Simulation summary

- face-centered cubic iridium: rSCAN cell volume per atom 14.2 Å³ per atom; vs lab value: volume = 14.15 Å³/atom (diffraction)
- Mg2HfSiO6 (space group Cc, #9): MACE-MPA-0 (machine-learned potential) cell volume per atom 11.6 Å³ per atom
- MgCdZn2O4 (space group P3m1, #156), (11-20) biaxial strain, ε = +1%: GGA-PBEsol cell volume per atom 13.0 Å³ per atom
- Nb3Ru2Al3 (space group Pmm2, #25): PET-OMat-S (machine-learned potential) cell volume per atom 15.9 Å³ per atom
- Sn3GeSi2N8 (space group Pm, #6), uniaxial strain ε = -1.5% along [010]: PET-OMat-S (machine-learned potential) cell volume per atom 13.7 Å³ per atom
- SrCd2As2 (space group P-3m1, #164), (0001) biaxial strain, ε = -2.4%: PET-MAD-S 1.6 (machine-learned potential) cell volume per atom 25.0 Å³ per atom
- In2NAs (space group P-4m2, #115): r²SCAN cell volume per atom 21.4 Å³ per atom
- Co2AgSn (space group Fm-3m, #225): LAK (remark: not the ground state; doubtful: the cell isn't fully relaxed) cell volume per atom 17.0 Å³ per atom
- GaAl5N6 (space group Cm, #8): PET-MAD-S 1.6 (machine-learned potential) cell volume per atom 10.6 Å³ per atom
- Si3P4 (space group P6_3/m, #176): PET-OMat-S (machine-learned potential) cell volume per atom 21.8 Å³ per atom
- HfZrTi2Si4 (space group Pm, #6): GGA-PBEsol cell volume per atom 15.8 Å³ per atom
- Fe2CoNi (space group P4/mmm): GGA-PBEsol cell volume per atom 11.0 Å³ per atom
- cubic scandium(III) nitride: GGA-PBE cell volume per atom 11.5 Å³ per atom; vs lab value: volume = 10.94 Å³/atom (diffraction)
- CdZn2S2Se (space group Imm2, #44): PET-MAD-S 1.6 (machine-learned potential) cell volume per atom 22.3 Å³ per atom
- wurtzite indium monoantimonide: PET-OMat-S+D3(BJ) (machine-learned potential) cell volume per atom 35.1 Å³ per atom; vs lab value: InSb (F-43m): volume = 33.98 Å³/atom (diffraction)
- Ti4VN5 (space group R-3m, #166): GGA-PBEsol cell volume per atom 9.1 Å³ per atom
- MgGeN2 (magnesium germanium nitride) (space group R-3m, #166): PET-OMat-S (machine-learned potential) cell volume per atom 9.7 Å³ per atom
- SrSnO3 (strontium tin oxide) (space group P4/mbm, #127): GGA-PBE cell volume per atom 13.8 Å³ per atom; vs lab value: SrSnO3 (Pnma): volume = 13.07 Å³/atom (diffraction)
- NiAs-type PtSn (space group P63/mmc), +2% uniaxial strain along [1-100]: GGA-PBEsol cell volume per atom 20.1 Å³ per atom; vs lab value: unstrained PtSn (P63/mmc): volume = 19.81 Å³/atom (diffraction)
- Ni4MnCu3 (space group I4/mmm, #139), (001) biaxial strain, ε = +1%: GGA-PBE cell volume per atom 11.6 Å³ per atom
- Sn2SbTaO6 (space group Amm2, #38): rev-vdW-DF2 cell volume per atom 16.5 Å³ per atom
- TiMoCoAl (space group Pmmm), +1.5% biaxial strain in the (010) plane: EAM (force field) (remark: doubtful: it relaxed to a cell whose proportions differ from the given one's by over 8%) cell volume per atom 15.9 Å³ per atom
- SnSi7C8 (space group Cm, #8), uniaxial strain ε = -4.5% along [001]: PET-OMat-S (machine-learned potential) cell volume per atom 10.8 Å³ per atom
- Cs2NaSbCl6 (space group P4/mmm, #123), P4/mmm-ordered, unlike-pair fraction 67%: GGA-PBEsol cell volume per atom 31.0 Å³ per atom
- H2GeMoO6 (space group R-3, #148): SevenNet-l3i5 (machine-learned potential) cell volume per atom 8.4 Å³ per atom
- MnPtSn (space group P4_2/mmc, #131): MACE-MPA-0 (machine-learned potential) cell volume per atom 20.6 Å³ per atom; vs lab value: MnPtSn (F-43m): volume = 20.47 Å³/atom (diffraction)
- ZrWAl6 (space group C2/m, #12): GGA-PBEsol cell volume per atom 15.9 Å³ per atom
- YAlO3 (yttrium monoaluminate) (space group R-3c, #167), at 2.5 GPa: GGA-PBEsol cell volume per atom 9.9 Å³ per atom; vs lab value: YAlO3 (P63/mmc) at ambient pressure: volume = 12.34 Å³/atom (diffraction)
- Pb2SeTe (space group R-3m, #166), (0001) biaxial strain, ε = +0.5%: GGA-PBE cell volume per atom 32.6 Å³ per atom
- HfZrS2Se2 (space group P3m1, #156): PBE+D3(BJ) cell volume per atom 23.0 Å³ per atom
- GeSi3O8 (space group C2/m, #12), (100) biaxial strain, ε = -1%: CHGNet 0.3.0 (machine-learned potential) cell volume per atom 8.4 Å³ per atom
- MgLaYO4 (space group I4mm, #107): r²SCAN cell volume per atom 12.7 Å³ per atom